{"formula": "calcium fluoride (CaF₂)", "sg": "Pmc2₁, No. 26", "case": "(010)-oriented surface, 16.7 Å slab", "xc": "PBE", "calculated min. direct gap [eV]": 5.758, "lab value": "bulk CaF2 (Fm-3m): smallest direct gap 12.1 eV (far-UV reflectance)"}
{"formula": "cesium hexabromoselenate (Cs₂SeBr₆)", "sg": "Fm3̄m, No. 225", "case": "(111)-oriented surface, 6.2 Å slab", "xc": "LDA", "calculated min. direct gap [eV]": 2.070}
{"formula": "O₅TaV", "sg": "P2₁/m, No. 11", "case": "free-standing 2D crystal, 2-layer", "xc": "HSE06", "calculated min. direct gap [eV]": 3.700}
{"formula": "cubic zinc sulphide", "xc": "PBE", "calculated min. direct gap [eV]": 2.224, "lab value": "band gap 3.8 eV (sphalerite, p-type)"}
{"formula": "Al2AsBi", "sg": "R3m", "case": "(11-20) surface, 8.4 Å film", "xc": "revPBE", "calculated min. direct gap [eV]": 1.146}
{"formula": "Al3As2Sb", "sg": "Imm2", "xc": "HSE06@PBE", "calculated min. direct gap [eV]": 1.674}
{"formula": "Al2PAs", "sg": "Cm", "case": "(010) surface, 4.0 Å film", "xc": "HSE06+D4", "calculated min. direct gap [eV]": 2.930}
{"formula": "AlGa₃S₆", "sg": "Cm, No. 8", "case": "(010)-oriented surface, 7.3 Å slab", "xc": "optB86b-vdW", "remark": "doubtful: the cells may differ in a second way, such as a distortion that only some of them made, so their differences needn't come from the stated change", "calculated min. direct gap [eV]": 1.424}
{"formula": "Janus SnSSe", "sg": "P3m1", "case": "sheet, 2 layers", "xc": "r2SCAN+D3(BJ)", "calculated min. direct gap [eV]": 1.491}
{"formula": "Al₃GaN₄", "sg": "P3m1, No. 156", "case": "(112̄0)-oriented surface, 4.7 Å slab", "xc": "PBE+D4", "calculated min. direct gap [eV]": 1.872, "lab value": "Al0.75Ga0.25N (alloy, wurtzite, P63mc): band gap 5.25 eV (film, 300 K, deep-UV photoluminescence)"}
{"formula": "Ga3Te2Se", "sg": "C2/m", "case": "sheet, 1 layer", "xc": "HSE06@PBE", "calculated min. direct gap [eV]": 2.077, "lab value": "Ga3Te2Se (alloy, C2/m): band gap 1.78 eV (nanostructure, room-temperature photoluminescence)"}
{"formula": "BiLi₂NbO₆", "sg": "R3̄, No. 148", "xc": "HSE06@PBE", "calculated min. direct gap [eV]": 2.959}